Simulation summary

revTPSS gives cubic double perovskite Ba2MgWO6 a formation energy per atom of -2.80 eV atom⁻¹.
r2SCAN+D3 predicts that rock salt EuSe has a formation energy per atom of -2.36 eV atom⁻¹. Experiment gives it a formation enthalpy of -450.4 kJ/mol (298 K).
DFT-HSE06 gives barite-type SrSO4 a mean atomic volume of 13.1 Å^3/atom. When it is measured, the volume is 12.83 Å³/atom (diffraction).
rev-vdW-DF2 predicts that wurtzite ZnO in P63mc (remark: without LO-TO splitting) has a maximum zone-center phonon frequency (no LO-TO splitting) of 522 cm^-1. In experiments on it, the highest zone-centre phonon is 552 cm⁻¹ (the silent B1 mode, at 10 K, by inelastic neutron scattering, on a single crystal).
QSGW gives 1T-GeI2 (r2SCAN+rVV10 optimized structure) a calculated direct gap Eg^dir of 3.16 eV. Measurements on it find a band gap of 2.59 eV (optical measurement).
LAK predicts that alpha-MnMoO4 in C2/m has a mean atomic volume of 14.4 Å^3/atom. Measurements on it find a volume of 14.23 Å³/atom (diffraction).
AM05 predicts that alpha-Ta2C has an a of 3.090 Å and a c-axis length of 4.917 Å. Experiment gives it a = 3.104, c = 4.939 Å (anti-CdI2 type, neutron powder diffraction).
B3LYP predicts that thorium sulfide (Th2S3) in Pnma has a mean atomic volume of 24.5 Å^3/atom. In experiments on Th2S3 (Pnma), the volume is 23.61 Å³/atom (diffraction).
r2SCAN+rVV10 predicts that Pb2Nb2O3(SeO3)4 in C2/c has a formation energy per atom of -1.62 eV atom⁻¹.
optB88-vdW gives thallium mercury telluride (Tl2Hg3Te4) in C2/c a formation energy per atom of -0.16 eV atom⁻¹.
optB88-vdW gives lithium gallium selenide (LiGaSe2) in Pna2_1 an a of 6.933 Å, a b of 8.274 Å and a c-axis length of 6.638 Å. In the lab, LiGaSe2 (Pna21) shows a = 6.832, b = 8.237, c = 6.535 Å (diffraction, on the paper's own axes).
RPBE gives AgBiP2S6 in P-1 (remark: it relaxed far from the starting structure) a mean atomic volume of 32.2 Å^3/atom. As measured, it has a volume of 21.67 Å³/atom (293 K, diffraction).
DFT-PBEsol gives wurtzite CdS in P6_3mc a mean atomic volume of 24.7 Å^3/atom. In the lab, it shows a volume of 25.12 Å³/atom (diffraction).
DFT-HSE06 predicts that tetragonal KN3 has an a of 6.160 Å and a c-axis length of 7.178 Å. In experiments on it, a = 6.09, c = 7.06 Å (tetragonal, F5_2).
revPBE predicts that HfGeO4 in I4_1/a has a compression modulus of 198 GPa. When HfGeO4 (I41/a) is measured, the bulk modulus is 242 GPa.
AM05 gives PbCl2-type ThS2 in Pnma a mean atomic volume of 21.7 Å^3/atom. Measurements on it find a volume of 22.29 Å³/atom (diffraction).
PBE0 gives corundum-type Ti2O3 a mean atomic volume of 10.5 Å^3/atom. Measurements on it find a volume of 10.44 Å³/atom (diffraction).
PBE+D3 gives KEuGeS4 in P21 a mean atomic volume of 25.1 Å^3/atom. In experiments on it, the volume is 25.33 Å³/atom (167 K, diffraction).
rVV10 gives ThOSe in P4/nmm a formation energy per atom of -3.04 eV atom⁻¹.
G₀W₀@HSE06 gives CaSiN2 in Pbca (structure relaxed at the r²SCAN level) a calculated energy gap of 5.52 eV. Experimentally, it has an optical gap of 4.5 eV (at an unstated temperature, by diffuse reflectance).
r2SCANh gives Ta3N5 in Cmcm (remark: the highest polar mode's) a zone-center transverse-optic mode frequency ωTO of 867 cm^-1.
DFT-HSE06 gives KBiSe2 in R-3m a formation energy per atom of -0.84 eV atom⁻¹.
revPBE+D3 predicts that CaAlSiN3 in Cc has a calculated energy gap of 3.47 eV. As measured, CaAlSiN3 (orthorhombic, Cmc21) has a band gap of 4.91 eV.
B3LYP gives zircon-type HoPO4 a shear modulus of a randomly oriented polycrystal of 67.8 GPa, an isotropic modulus of elasticity E of 176 GPa, an effective isotropic Poisson ratio of 0.298, a C11 of 266 GPa, a C12 of 27.6 GPa and a C13 of 97.4 GPa. When HoPO4 (I41/amd) is measured, the Young's modulus is 170 GPa (polycrystal, 98% dense) and the Poisson's ratio is 0.299 (polycrystal, 98% dense).
BEEF-vdW gives lithium platinum boride (Li2Pt3B) in P4_332 a formation energy per atom of -0.56 eV atom⁻¹.
DFT-r2SCAN gives defect chalcopyrite HgIn2Te4 in I-4 a mean atomic volume of 36.2 Å^3/atom. In experiments on it, the volume is 33.81 Å³/atom (diffraction).
vdW-DF-cx predicts that γ-Ag2WO4 in Fd-3m has a mean atomic volume of 14.4 Å^3/atom.
r2SCAN+D4 gives Heusler Rh2MnGe in Fm-3m an a of 6.017 Å. Measurements on it find a = 6.03 Å (L2_1 Heusler).
rev-vdW-DF2, Reuss's bound, as under hydrostatic pressure gives 2H-SnS2 in P-3m1 a compression modulus of 25 GPa. In experiments on SnS2 (P-3m1), the bulk modulus is 29 GPa (berndtite, single crystal, linear P-V fit to 5 GPa, static compression).
BLYP gives δ-AlO(OH) in Pmn2_1 a C33 of 226 GPa, a C44 of 103 GPa and a C66 of 105 GPa.
vdW-DF3-opt2 gives AsSeI in P2_1/c (remark: it relaxed far from the starting structure) an a of 8.734 Å, a b of 3.914 Å, a c-axis length of 13.084 Å and a β of 129.77 degrees.
vdW-DF-cx gives europium gallium selenide (EuGa2Se4) in Fddd a net spin moment of 0.00 Bohr magnetons per atom.